With DFT-PBE, we obtain for SrCaZr2O6 in Imm2 (remark: doubtful) a hole mass (harmonic mean over directions) of 2.257 m_e.
With PET-MAD-S 1.6+D3(BJ) (machine-learned potential), we obtain for γ-GaSe in No. 160 (+1% biaxial strain in the (0001) plane) a lowest optical phonon at the zone centre (negative if imaginary) of 57.02 cm⁻¹.
Calculations on MoB in I41/amd (+1% uniaxial strain along [110]) with PET-MAD-S 1.6 (machine-learned potential) yield an energy relative to the unstrained cell of 1.415 meV/atom and a uniaxial stress, positive in tension of 4.377 GPa.
With DFT-r2SCAN, we obtain for vacancy-ordered double perovskite Cl6Cs2Sn in No. 225 (+0.75% biaxial strain in the (001) plane) a volume of 32.0 Å³ per atom. In the lab, unstrained Cl6Cs2Sn (Fm-3m) shows a volume of 30.97 Å³/atom (diffraction).
Calculations on Ag2LiP in No. 225 with SevenNet-l3i5 (machine-learned potential) yield an elastic constant C11 of 72.90 GPa, an elastic constant C12 of 74.92 GPa and an elastic constant C44 of 19.79 GPa.
With rev-vdW-DF2, we obtain for OPb in No. 31 (-0.8% biaxial strain in the (010) plane) a longest distance from Pb to its first shell of neighbours of 2.433 Å and a strain normal to the (010) plane of 0.560 %.
Calculations on AlGaN5Y3 in No. 8 with DFT-PBEsol yield a mean distance from the Y site to its 5 nearest neighbours of 2.348 Å.
Calculations on GeMnTe4Tl2 in No. 121 (+2.4% biaxial strain in the (001) plane) with DFT-PBEsol yield a lattice constant a of 8.485 Å, a lattice constant c of 6.659 Å, a density of 7.250 g/cm³, a mean distance to the nearest neighbour of 2.814 Å, a shortest distance from Mn to its first shell of neighbours of 2.695 Å and a longest distance from Mn to its first shell of neighbours of 2.695 Å. Experimentally, unstrained GeMnTe4Tl2 (I-42m) has a = 8.399, c = 6.963 Å.
With DFT-r2SCAN, we obtain for ordered Cd0.5Hg0.5Se in No. 160 a bulk modulus of 51 GPa.
Calculations on AlO4Pt2 in No. 227 (on the lattice of Ni2AlO4) with DFT-PBE (remark: doubtful) yield a density of states within about 0.4 eV of the Fermi level of 0.794 states/eV per atom.
Calculations on Ruddlesden–Popper Li2Nb2O7Sr in No. 139 with MACE-MPA-0 (machine-learned potential) yield a formation energy of -2.77 eV per atom.
With PBE+D3(BJ), we obtain for WZ InP a volume of 26.0 Å³ per atom. As measured, InP (F-43m) has a volume of 25.41 Å³/atom (diffraction).
With DFT-PBEsol, we obtain for ordered Hf0.5Zr0.5O2 in No. 115 (+1.6% uniaxial strain along [001]) a lowest optical phonon at the zone centre (negative if imaginary) of 85.19 cm⁻¹ and a mean electronic relative permittivity of 5.329.
Calculations on MnSe3Sn in No. 146 with DFT-PBE yield a density of states within about 0.2 eV of the Fermi level of 0.406 states/eV per atom, a spin polarisation near the Fermi level of 10.66 % and a largest spin moment on one atom of 3.895 μB.
Calculations on ordered Ta0.6Nb0.4C in No. 166 (-1% biaxial strain in the (0001) plane) with DFT-PBEsol yield a calculated band gap of 0.00 eV.
With DFT (LDA), we obtain for In2AlP2Sb in Imm2 (-2% biaxial strain in the (001) plane) a calculated band gap of 0.20 eV.
With DFT-PBE, we obtain for AsCuH2O4 in No. 33 (-1.5% uniaxial strain along [010], other dimensions held) an energy relative to the unstrained cell of 0.309 meV/atom and a uniaxial stress, positive in tension of -0.591 GPa.
Calculations on AlGaInSb3 in No. 44 with DFT-PBEsol (remark: without LO-TO splitting) yield a highest zone-center phonon of 314 cm⁻¹.
With DFT-PBE, we obtain for ordered AlP0.5As0.5 in No. 160 a volume of 22.2 Å³ per atom.
Calculations on CuO in No. 131 (+3% biaxial strain in the (001) plane) with MACE-MPA-0 (machine-learned potential) yield an energy relative to the unstrained cell of 10.71 meV/atom and a mean in-plane stress, positive in tension of 5.059 GPa.
With DFT-PBE, we obtain for B1 NY (-4.5% uniaxial strain along [110]) a volume of 14.3 Å³ per atom. As measured, unstrained NY (Fm-3m) has a volume of 14.50 Å³/atom (diffraction).
Calculations on Pb3S2Se in Immm (-1.5% uniaxial strain along [100]) with DFT-PBEsol (remark: without LO-TO splitting) yield a highest zone-center phonon of 206 cm⁻¹.
With DFT-PBE, we obtain for As2Hg4S in No. 123 a density of states within about 0.2 eV of the Fermi level of 0.467 states/eV per atom.
With DFT-PBE, we obtain for In4P2AsSb in R3m a lattice constant a of 4.369 Å, a lattice constant c of 42.98 Å, a density of 5.034 g/cm³ and a mean distance to the nearest neighbour of 2.637 Å.
With DFT-r2SCAN, we obtain for GeSi7 in Pmm2 (+1.5% shear strain between [100] and [010]) (remark: doubtful: the k-points may have missed a band edge, or a crossing of bands) an electron effective mass of 0.36 electron masses.
Calculations on KLaO6TiZr in No. 10 (at 1.5 GPa) with DFT-PBE yield a lattice constant a of 5.598 Å, a lattice constant b of 4.057 Å, a lattice constant c of 5.789 Å, a density of 5.218 g/cm³, a mean distance to the nearest neighbour of 2.128 Å and a shortest distance from Zr to its first shell of neighbours of 2.029 Å.
With DFT-r2SCAN, we obtain for O2Zr in No. 12 a hole mass (harmonic mean over directions) of 4.104 m_e.
With r²SCANh, we obtain for stannite CuGaS4Zn2 (+0.75% uniaxial strain along [001]) a calculated smallest direct gap of 2.549 eV.
With DFT-PBE, we obtain for rhombohedral FeLaO3 (spins ferromagnetic) a formation energy of -2.35 eV per atom. Measurements on FeLaO3 (Pnma) find a formation enthalpy of -1351 kJ/mol, or -2.801 eV/atom (compiled experimental thermochemistry).
Calculations on AlGaNSb in No. 160 (at 4 GPa) with PBE+D3(BJ) yield a lattice constant a of 3.098 Å, a lattice constant c of 24.40 Å, a density of 5.710 g/cm³, a mean distance to the nearest neighbour of 2.097 Å, a shortest distance from Sb to its first shell of neighbours of 2.692 Å and a longest distance from Sb to its first shell of neighbours of 2.692 Å.
With DFT-PBEsol, we obtain for MgW in No. 65 (-1% biaxial strain in the (010) plane) a volume of 16.4 Å³ per atom. Experimentally, unstrained MgW (P2/c) has a volume of 32.58 Å³/atom (diffraction).
With revPBE, we obtain for Pb3HfZrTiO9 in P3m1 (+1% biaxial strain in the (0001) plane) an electron effective mass of 0.48 electron masses.